Calculated properties

DFT-PBE gives ordered TiSi1.5Ge0.5 (#5) a lattice constant a of 4.869 Å, a lattice constant b of 8.360 Å, a lattice constant c of 4.956 Å, a density of 4.772 g/cm³, a mean distance to the nearest neighbour of 2.569 Å and a β of the conventional cell of 119.4 °.

DFT-PBEsol predicts that CoAg (11-20) (#187) (film thickness 5.3 Å) has a net moment of 0.9 μB per atom.

DFT-r2SCAN predicts that a W-for-vanadium substitution (W_V) in TiVSi2 (#47) (x_W = 12.5%) has a lattice constant a of 3.436 Å, a lattice constant b of 3.754 Å, a lattice constant c of 4.239 Å, a mean distance from the doped site to its 12 nearest neighbours of 2.734 Å and a change in volume per atom of 0.814 %.

DFT-PBE gives HgLi3 (Fm-3m) a density of states within about 0.4 eV of the Fermi level of 0.427 states/eV per atom.

PET-OMAD-S (machine-learned potential) gives wurtzite AlN (10-10) (#186) (film thickness 13.5 Å) a surface energy of 2.3 J/m².

DFT-r2SCAN predicts that a neutral Zn vacancy in MgZnSiO4 (Imma) (28-atom cell) has a calculated widest gap near the Fermi level of 3.447 eV and a calculated gap between filled and empty levels of 0.000 eV.

DFT-PBEsol gives a neutral missing C atom (v_C) in Nb2CSn MAX phase (32-site supercell) a mean outward shift of the defect site's first shell of neighbours of -0.008 Å and a largest shift of a host atom of 0.036 Å.

HSE06@PBE predicts that wurtzite ZnS (11-20) (film thickness 5.8 Å) has an ionization potential of 7.1 eV. In experiments on ZnS (phase not stated), the ionisation energy is 7.5 eV.

PW91 gives a neutral missing La atom (v_La) in La2Si3O9 (#176) (28-atom host supercell, chemical potentials taken from the elemental phases) (remark: doubtful: it includes the strain energy of another functional's geometry) a defect formation energy of 14.9 eV.

DFT (LDA) predicts that AlCu (#166) has an energy of formation of -0.1 eV per atom. Measurements on AlCu (C2/m) find a formation enthalpy of -9.8 kcal/mol (298 K).

GLLB-SC predicts that ordered Cd0.5Zn0.5Se (11-20) (#156) (film thickness 4.1 Å) has a calculated smallest direct gap of 4.194 eV. Measurements on bulk Cd0.5Zn0.5Se (alloy, F-43m) find a band gap of 2.1 eV (experimental value quoted from Adachi's 2009 compilation).

HSE06+D3(BJ) gives a thin (110)-oriented layer of AlAs (roughly 10 Å in thickness, outermost As sites occupied by P) an ionization potential of 5.9 eV.

rVV10 predicts that a two-dimensional structure of SnGeBr2I2 (#10) (2L) has a calculated smallest direct gap of 1.860 eV.

DFT-r2SCAN predicts that Mo4MnPtNi2 (P4/mmm) has a volume of 14 Å³ per atom.

DFT-PBE predicts that a neutral missing Sn atom (v_Sn) in ordered Sn0.25Ge0.75 (#42) (32-site supercell) has a density of states within about 0.4 eV of the Fermi level of 0.233 states/eV per atom.

DFT-PBE predicts that thortveitite-type Mg2As2O7 (110) (#12) (film thickness 5.2 Å) has a mean distance to the nearest neighbour of 1.770 Å, a distance between the film's outermost nuclei of 4.291 Å and a shortest distance between two atoms of 1.698 Å.